Calculated properties

With r2SCAN, we obtain for Al$_2$GaInSb$_4$ (P-4m2) (remark: without LO-TO splitting) a highest zone-center phonon of 329 cm-1.
With r2SCAN, we obtain for MgCd2Zn3S6 (Pmm2) a formation energy of -1.04 eV/atom.
Calculations on ZnMgO$_2$ (P-4m2) (at 15 GPa) with PBEsol yield a theoretical smallest direct gap of 2.205 eV. In the lab, ZnMgO2 (alloy, P63mc) shows a band gap of 4.5 eV (film).
Calculations on PdSc$_3$O (I4/mcm) with PBEsol yield a formation energy of -1.66 eV/atom.
Calculations on Ca$_3$Ba$_2$Ge (R-3m) with HSE06 (remark: doubtful: the average over energy may be far from the value at the Fermi level itself, and can even change the other way) yield a density of states within about 0.2 eV of the Fermi level of 0.600 states/eV per atom.
With PBEsol, we obtain for NaAlHfO4 (I-4) (remark: doubtful) a hole mass (harmonic mean over directions) of 3.797 m_e.
Calculations on Na3Sr3AsSb2 (P-62m) with HSE06 (remark: without LO-TO splitting) yield a highest zone-center phonon of 202 cm-1.
With PET-OMAD-S (machine-learned potential), we obtain for Al$_3$GaP$_3$As (Pmm2) (remark: without LO-TO splitting) a highest zone-center phonon of 449 cm-1.
Calculations on AlGa$_2$P$_2$As (P3m1) (+2.4% biaxial strain in the (0001) plane) with PBEsol+D3(BJ) yield a theoretical smallest direct gap of 1.059 eV.
Calculations on RhK$_2$O$_2$F (P-3m1) with LDA (VWN) yield a theoretical band gap of 1.25 eV.
Calculations on Cd2Zn3S4Se (R3m) with PBEsol yield a theoretical smallest direct gap of 1.249 eV.
With PBEsol, we obtain for Ga$_6$N$_3$PAs$_2$ (P31m) a volume of 16.2 Å³/atom.